Simulation summary

formula & symmetry & case & method & remark & result & experimental value \\
\hline
Au$_2$CuSn$_3$ & No. 12 & - & r2SCAN meta-GGA & - & density of states within about 0.4 eV of the Fermi energy 0.351 states/eV per atom & - \\
Nb$_3$TiO$_8$ & No. 10 & uniaxially strained by +0.75% along [001] & DFT-LDA & - & density of states within about 0.4 eV of the Fermi energy 0.459 states/eV per atom & - \\
Ta$_2$TiC$_3$ & No. 12 & - & SCAN & - & density of states within about 0.4 eV of the Fermi energy 0.285 states/eV per atom & - \\
Ti$_2$RuIrO$_8$ & No. 35 & uniaxially strained by -1% along [010] & DFT (PBE) & - & density of states within about 0.4 eV of the Fermi energy 0.431 states/eV per atom; near-E$_F$ spin polarization -1.92 %; largest single-site spin moment (m$_{max}$) 0.603 μB; E$_{strained}$ − E$_{unstrained}$ 1.161 meV/atom; uniaxial stress (tension positive) -3.140 GPa & - \\
MoFeP & No. 62 & uniaxially strained by +0.5% along [001] & DFT (PBEsol) & - & density of states within about 0.4 eV of the Fermi energy 0.810 states/eV per atom; E$_{strained}$ − E$_{unstrained}$ 0.342 meV/atom; uniaxial stress (tension positive) 2.042 GPa & - \\
TiIr$_3$O$_8$ & No. 12 & under 2.5 GPa pressure & vdW-DF & - & density of states within about 0.4 eV of the Fermi energy 0.437 states/eV per atom & - \\
ScNbFe$_4$ & No. 187 & - & revPBE & - & density of states within about 0.4 eV of the Fermi energy 0.986 states/eV per atom; near-E$_F$ spin polarization -1.98 %; largest single-site spin moment (m$_{max}$) 1.845 μB & - \\
NbWV$_2$O$_8$ & No. 35 & without spin polarization & r2SCAN meta-GGA & - & density of states within about 0.4 eV of the Fermi energy 0.510 states/eV per atom & - \\
MoTiW2O8 & Cm & - & DFT (PBEsol) & - & density of states within about 0.4 eV of the Fermi energy 0.282 states/eV per atom & - \\
L1₀-ordered AuAg & - & - & r2SCAN meta-GGA & - & density of states within about 0.4 eV of the Fermi energy 0.289 states/eV per atom & - \\
La$_3$FeAl$_2$O$_9$ & No. 65 & - & DFT-LDA & - & density of states within about 0.4 eV of the Fermi energy 0.213 states/eV per atom; near-E$_F$ spin polarization -76.45 % & - \\
ordered Co$_2$Si$_{0.75}$Ge$_{0.25}$ & No. 6 & AFM stacking of FM (010) layers & DFT (PBE) & - & density of states within about 0.4 eV of the Fermi energy 1.082 states/eV per atom; largest single-site spin moment (m$_{max}$) 0.001 μB; energy relative to the ferromagnetically initialized state 7.37 meV per Co atom & - \\
Re4Se3Te5 & P3m1, no. 156 & - & rev-vdW-DF2 & - & density of states within about 0.4 eV of the Fermi energy 0.837 states/eV per atom; near-E$_F$ spin polarization 5.59 %; largest single-site spin moment (m$_{max}$) 0.482 μB & - \\
SrHfRu$_2$Ge$_2$ & No. 31 & - & DFT (PBE) & - & density of states within about 0.4 eV of the Fermi energy 0.601 states/eV per atom & - \\
hexagonal manganese monoantimonide & - & FM & MS2 & - & density of states within about 0.4 eV of the Fermi energy 0.484 states/eV per atom; near-E$_F$ spin polarization 1.75 %; largest single-site spin moment (m$_{max}$) 3.428 μB & MnSb (NiAs type, P63/mmc): ordered moment 3.3 μB (powder, for Mn, 293 K, magnetic form factor extrapolated to zero scattering vector, neutron diffraction) \\
In$_3$Na$_5$O$_4$ & No. 25 & uniaxially strained by +0.5% along [010] & DFT (PBE) & doubtful & density of states within about 0.4 eV of the Fermi energy 0.128 states/eV per atom & - \\
RuCo$_2$NiSi$_8$ & No. 10 & ε$_{biax}$ = +0.5% in the (001) plane & DFT (PBEsol) & doubtful: the average over energy may be far from the value at the Fermi level itself, and can even change the other way & density of states within about 0.4 eV of the Fermi energy 0.341 states/eV per atom & - \\
HfZr$_5$N$_6$ & No. 187 & ε$_{biax}$ = +2.4% in the (11$\bar{2}$0) plane & DFT (PBE) & - & density of states within about 0.4 eV of the Fermi energy 0.308 states/eV per atom; E$_{strained}$ − E$_{unstrained}$ 21.99 meV/atom; average in-plane normal stress (+ tensile, − compressive) 11.95 GPa & - \\
Sr$_3$CoFe$_2$O$_6$ & No. 123 & - & DFT-LDA & - & density of states within about 0.4 eV of the Fermi energy 0.537 states/eV per atom; near-E$_F$ spin polarization -64.23 %; largest single-site spin moment (m$_{max}$) 2.051 μB & - \\
Sn2Si4C5Ge & P3m1 & - & r2SCAN+rVV10 & - & density of states within about 0.4 eV of the Fermi energy 0.144 states/eV per atom & - \\
VTaC$_2$ & No. 174 & - & r2SCAN meta-GGA & doubtful: the average over energy may be far from the value at the Fermi level itself, and can even change the other way & density of states within about 0.4 eV of the Fermi energy 0.408 states/eV per atom & - \\
MnGa$_4$ & No. 229 & - & r2SCAN meta-GGA & - & density of states within about 0.4 eV of the Fermi energy 0.228 states/eV per atom; largest single-site spin moment (m$_{max}$) 1.876 μB & ordered moment 0.8 μB (for Mn, at 1.5 K, by neutron powder diffraction, on a polycrystal) \\
Ti$_3$Co$_2$Ni$_2$Si$_5$ & No. 25 & - & WC & - & density of states within about 0.4 eV of the Fermi energy 0.396 states/eV per atom & - \\
Li$_2$CoMn$_3$O$_8$ & No. 166 & - & RPBE & doubtful & density of states within about 0.4 eV of the Fermi energy 0.277 states/eV per atom; near-E$_F$ spin polarization -86.36 % & - \\
CoGe2 & Cmce & - & LDA (VWN) & - & density of states within about 0.4 eV of the Fermi energy 0.418 states/eV per atom & - \\
HfTi$_5$N$_6$ & No. 162 & with the lattice vectors of HfMo$_5$N$_6$ & DFT (PBE) & - & density of states within about 0.4 eV of the Fermi energy 0.602 states/eV per atom & - \\
ordered NaMnP$_{0.25}$As$_{0.75}$ & No. 25 & without spin polarization & optB88-vdW & - & density of states within about 0.4 eV of the Fermi energy 0.937 states/eV per atom & - \\
HfZrN2 & C2 & on the lattice of HfNbN2 & SCAN & - & density of states within about 0.4 eV of the Fermi energy 0.273 states/eV per atom & - \\
HfZr$_2$N$_3$ & No. 63 & ε$_{biax}$ = -3% in the (001) plane & LAK & - & density of states within about 0.4 eV of the Fermi energy 0.277 states/eV per atom & - \\
PtSb2 & Pa-3 & on the lattice of AuSb2 & PW91 & - & density of states within about 0.4 eV of the Fermi energy 0.304 states/eV per atom & - \\
TiVO$_4$ & No. 31 & ε$_{biax}$ = +1.5% in the (001) plane & DFT (PBE) & - & density of states within about 0.4 eV of the Fermi energy 0.352 states/eV per atom; near-E$_F$ spin polarization 96.59 %; largest single-site spin moment (m$_{max}$) 0.985 μB & - \\
Ge$_5$CSi$_{10}$ & No. 1 & - & GFN1-xTB (tight binding) & - & density of states within about 0.4 eV of the Fermi energy 0.278 states/eV per atom & - \\